Calculated properties

LDA run on GeS in P3m1, +1% biaxial strain in the (0001) plane (remark: doubtful: it relaxed to a cell whose proportions differ from the given one's by over 8%) finished: mean atomic volume = 21 Å³ per atom; vs expt.: unstrained GeS (Pnma): volume = 20.54 Å³/atom (diffraction)
r²SCAN run on tetragonal ordered Mg0.5Hg0.5BeTe2 in P-42m, No. 111 finished: mean atomic volume = 28 Å³ per atom
BEEF-vdW run on Ti6AlSn in P4/mmm finished: mean atomic volume = 17 Å³ per atom
PET-OMat-S (machine-learned potential) run on tetragonal mercury gallium selenide in P-42m, No. 111 finished: mean atomic volume = 27 Å³ per atom
HSE run on MoPd6Al in P4/mmm finished: mean atomic volume = 15 Å³ per atom
r2SCAN-L run on orthorhombic Ti2VGe6 in C222, No. 21 finished: mean atomic volume = 15 Å³ per atom
GGA-PBEsol run on monoclinic Nb4PdIn in P2/m, No. 10 finished: mean atomic volume = 17 Å³ per atom
HSE run on hexagonal TaRuCo in P63/mmc, No. 194, external pressure of 9 GPa finished: mean atomic volume = 13 Å³ per atom
PET-OMat-S (machine-learned potential) run on orthorhombic AgCu2Al4 in Cmmm, No. 65 finished: mean atomic volume = 16 Å³ per atom
PET-OMat-S (machine-learned potential) run on rhombohedral NaICl2 in R-3m, No. 166 finished: mean atomic volume = 33 Å³ per atom
r²SCAN run on triclinic ordered Zr0.5Ti0.5Se2 in P-1, No. 2 finished: mean atomic volume = 23 Å³ per atom; vs expt.: Zr0.5Ti0.5Se2 (P2/m): volume = 23.13 Å³/atom (diffraction)
rVV10 run on rhombohedral ordered MoS0.5SeTe0.5 in R3m, No. 160, +2.4% (0001) biaxial strain finished: mean atomic volume = 22 Å³ per atom
r²SCAN run on cubic ScPtCo4 in F-43m, No. 216 finished: mean atomic volume = 13 Å³ per atom
GGA-PBEsol run on cubic ZrRuFeSn in F-43m, No. 216 finished: mean atomic volume = 16 Å³ per atom
HSE run on HfTi5N6 in P-6m2 finished: mean atomic volume = 10 Å³ per atom
r²SCAN run on tetragonal Mn2CdSi in P4/mmm, No. 123 (remark: doubtful) finished: mean atomic volume = 14 Å³ per atom
r²SCAN run on kesterite CZTSe in I-4, No. 82, external pressure of 4.5 GPa finished: mean atomic volume = 22 Å³ per atom; vs expt.: Cu2ZnSnSe4 (I-42m) at ambient pressure: volume = 22.93 Å³/atom (diffraction)
SevenNet-0 (machine-learned potential) run on Hf2SnN MAX phase finished: mean atomic volume = 17 Å³ per atom
GGA-PBEsol run on tetragonal BaTiO3 in P4mm, -1.6% biaxial strain in the (110) plane finished: mean atomic volume = 12 Å³ per atom; vs expt.: unstrained BaTiO3 (P4mm): volume = 12.86 Å³/atom (diffraction)
r²SCAN run on SrCa2SSe2 in Immm finished: mean atomic volume = 27 Å³ per atom
HSE run on tetragonal Cs2PbCl2At2 in I4/mmm, No. 139, external pressure of 6 GPa finished: mean atomic volume = 36 Å³ per atom
r²SCAN run on Si2Ge3 in Imma finished: mean atomic volume = 22 Å³ per atom
PET-MAD-S 1.6 (machine-learned potential) run on monoclinic ordered Zr0.5Ti0.5O2 in C2, No. 5 finished: mean atomic volume = 13 Å³ per atom
EAM (force field) run on γ-titanium aluminide in P4/mmm, No. 123 finished: mean atomic volume = 17 Å³ per atom
r2SCAN+D3(BJ) run on HfZrSe2Te2 in P-3m1, -1% biaxial strain in the (0001) plane finished: mean atomic volume = 27 Å³ per atom
GGA-PBEsol run on tetragonal TlSb2O4Br in P4/mmm, No. 123 finished: mean atomic volume = 16 Å³ per atom
optPBE-vdW run on orthorhombic TiTaNi2Al4 in Pmm2, No. 25, -1% uniaxial deformation along [001] finished: mean atomic volume = 15 Å³ per atom
LDA run on hexagonal Be5Hf in P6/mmm, No. 191 finished: mean atomic volume = 10 Å³ per atom
r²SCAN run on LiGeSb in P63mc finished: mean atomic volume = 24 Å³ per atom
HSE run on hexagonal BaPtZn in P63/mmc, No. 194 finished: mean atomic volume = 26 Å³ per atom
MACE-MPA-0 (machine-learned potential) run on orthorhombic Sc3Ir3Rh3Al2Ga in Imm2, No. 44 finished: mean atomic volume = 15 Å³ per atom
r²SCAN run on orthorhombic ZnGa2SiN4 in Pmm2, No. 25 finished: mean atomic volume = 11 Å³ per atom